Computed values

Compound  Symmetry  Case  Functional  Remark  Result  expt.
Ba5SSe4  Immm  (100) surface, 4.6 Å film  MACE-MPA-0 (machine-learned potential)  -  surface energy γ 0.43 J m⁻²  -
Zn2PN3  Cmc21  Pt substituting for Zn, 1 in 12  MACE-MPA-0+D3(BJ) (machine-learned potential)  -  substitution energy 3.28 eV  -
(100)-oriented tetragonal TiNbSb surface  P4/nmm  8.8 Å film  r²SCAN+SOC  -  density of states N(E) averaged over approximately EF ± 0.2 eV 0.891 states/eV per atom  -
ZnMoO4  P2/c  H substituting for O (2-fold site), 1 in 16  r2SCAN meta-GGA  -  substitution energy 3.94 eV  -
MoFePtNi  -  film, in (100) orientation,, about 7 Å thick, with Mn for the outermost Fe  GGA-PBEsol  -  density of states N(E) averaged over approximately EF ± 0.2 eV 0.974 states/eV per atom; spin polarization near EF -12.23 %; max. atomic spin moment ms 3.738 μ_B  -
(010)-oriented monoclinic SrPt₂SnAs surface  P2₁/m  4.5 Å film  r2SCAN meta-GGA  -  calculated energy gap 0.00 eV  -
orthorhombic LaCdGa₃  F222  -  MACE-MPA-0 (machine-learned potential)  -  mean atomic volume 21.9 A^3/atom  -
(110)-oriented tetragonal Ti₃Fe₂Pd surface  P4/mmm  4.1 Å film  r2SCAN meta-GGA  -  surface energy γ 2.24 J m⁻²  -
ZnTe  -  Ir_Zn, 1 in 16  r²SCAN+rVV10  -  substitution energy 3.00 eV  -
FeCoPt2  Pmmm  (110) surface, 6.5 Å film  EAM (force field)  -  surface energy γ 2.45 J m⁻²  -
(110)-oriented cubic VMnFeCo surface  F4̄3m  8.0 Å film  r2SCAN meta-GGA  doubtful  density of states N(E) averaged over approximately EF ± 0.2 eV 0.564 states/eV per atom; spin polarization near EF -5.88 %; max. atomic spin moment ms 3.621 μ_B  -
(110)-oriented cubic HfZrRuCo surface  F4̄3m  9.0 Å film  GGA-PBEsol  -  density of states N(E) averaged over approximately EF ± 0.2 eV 0.611 states/eV per atom; max. atomic spin moment ms 0.000 μ_B  -
BaMgAsF  -  film, in (100) orientation,, about 11 Å thick (on the ordered crystal's own axes), with Sb for the outermost As  HISS  -  ionization energy 3.91 eV  -
tetragonal IrNiSn₄  P4/mmm  -  vdW-DF-C09  -  density of states N(E) averaged over approximately EF ± 0.2 eV 0.346 states/eV per atom  -
tetragonal Fe₄Pt₃Ni  P4/mmm  -  EAM (force field)  -  K0 188 GPa  -
rhombohedral In₂CrAlO₆  R3  Hg_Al, 1 in 4  HISS  -  M_tot per cell 11 μ_B; max. atomic spin moment ms 2.623 μ_B  -
rhombohedral NaInSe₂  R3̄m  Pb_In, 1 in 7  LAK  -  M_tot per cell 1 μ_B; max. atomic spin moment ms 0.087 μ_B  -
monoclinic WMo₃P₆As₂  Cm  W_As× (next to 3 Mo and 1 P), 36-atom cell, from the pure elements  MACE-MPA-0 (machine-learned potential)  -  E_form 2.66 eV  -
Y₂ScRh₃  -  film, in (010) orientation,, about 14 Å thick ({110} on the underlying cubic axes), with Pt for the outermost Rh  r2SCAN meta-GGA  doubtful  density of states N(E) averaged over approximately EF ± 0.2 eV 0.419 states/eV per atom  -
monoclinic Hf₂NbWC₄  C2/m  -  GGA-PBEsol  -  lowest zone-center optical phonon frequency (negative if imaginary) 105.3 cm⁻¹  -
tetragonal Li₂SrSiO₄  I4̄2m  Oᵢ×, 32-atom cell  r2SCAN meta-GGA  -  largest host-atom relaxation distance 0.878 Å  -
hexagonal Fe  P6/mmm  -  MEAM (force field)  -  mean atomic volume 11.9 A^3/atom  Fe (Im-3m): volume 11.64 Å³/atom (10 K, diffraction)
Ni6Cu3Sn2Sb  P-3m1  Pd substituting for Ni (next to 4 Cu, 1 Sb and 3 Sn), 1 in 24  GGA-PBEsol  -  density of states N(E) averaged over approximately EF ± 0.4 eV 0.537 states/eV per atom  -
rhombohedral ZrTi₃CrC₅  R3m  Ti_Cr×, 40-atom cell, from the pure elements  r2SCAN meta-GGA  -  E_form -3.45 eV  -